First-principles data

compound	symmetry	case	functional	remark	result	lab value
monoclinic Ta2Ti2S5Se3	Pm, no. 6	-	PBE+D3(BJ)	-	mean Ti-site bond distance (CN = 6) 2.488 Å	-
wurtzite MgO	P63mc	-	SevenNet-0 (machine-learned potential)	-	c44 49.47 GPa; VRH Poisson's ratio 0.324; longitudinal wave velocity of the polycrystalline aggregate 7.811 km s⁻¹; transverse elastic wave velocity in the polycrystal 3.989 km s⁻¹; θD from elastic constants 577.2 K	MgO (Fm-3m): transverse speed of sound 6.04 km/s (isotropic average); MgO (periclase, Fm-3m): Poisson's ratio 0.182 (298 K, isotropic average from single crystal, ultrasonic interferometry), longitudinal speed of sound 9.68 km/s, Debye temperature 940 K (approximate value)
trigonal InGa2P3	P3m1, no. 156	at a pressure of 8 GPa	DFT-PBE	doubtful	CBM effective mass 0.21 m₀	-
monoclinic MnVSi2	P21, no. 4	-	DFT-PBEsol	-	a-axis length 4.578 Å; b lattice parameter 4.588 Å; unit-cell edge length c 4.579 Å; volumetric mass density 5.598 g/cm3; average nearest-neighbor distance 2.312 Å; interaxial angle β in the conventional cell 91.32 degrees	-
rhombohedral PtHg2GaPb2	R-3m, no. 166	strained +4.5% in shear between [0001] and [11-20]	DFT (r2SCAN)	-	DOS near EF (about ±0.2 eV) 0.362 states/eV per atom	-
cubic Rb	Im-3m, no. 229	-	optB88-vdW	-	mean atomic volume 71.1 Å^3/atom	volume 88.23 Å³/atom (77 K, diffraction)
orthorhombic InGa2Al2Sb5	Imm2, no. 44	(100)-plane biaxial strain: -1%	DFT-PBEsol	-	longest Sb bond length in the first coordination shell 2.781 Å; lattice strain Δd/d0 of the (100) planes 0.667 %	-
lacunar spinel Mo4GaSe8	-	(110)-plane biaxial strain: -2.4%	DFT-PBEsol	-	net spin moment 0.06 μ_B/atom	-
orthorhombic MnCoPdNi	Pmmm, no. 47	(100)-plane biaxial strain: -1%	DFT-PBE	-	a-axis length 3.733 Å; b lattice parameter 3.678 Å; unit-cell edge length c 3.680 Å; volumetric mass density 9.169 g/cm3; average nearest-neighbor distance 2.601 Å; shortest Mn–neighbor distance in the first coordination shell 2.601 Å	-
CdI2-type HfSe2	-	-	PBE+SOC	doubtful: the gap is so narrow that the bands may be crossed or inverted	calculated bandgap energy 0.10 eV	band gap 1.22 eV (CdI2-type layered hexagonal, single crystal, 300 K, optical absorption)
hexagonal MoReS4	P-6m2, no. 187	-	DFT-PBE	-	DOS near EF (about ±0.2 eV) 0.615 states/eV per atom	-
trigonal CdZnSSe	P3m1, no. 156	-	PET-MAD-S 1.6 (machine-learned potential)	-	heat of formation -0.85 eV atom⁻¹	-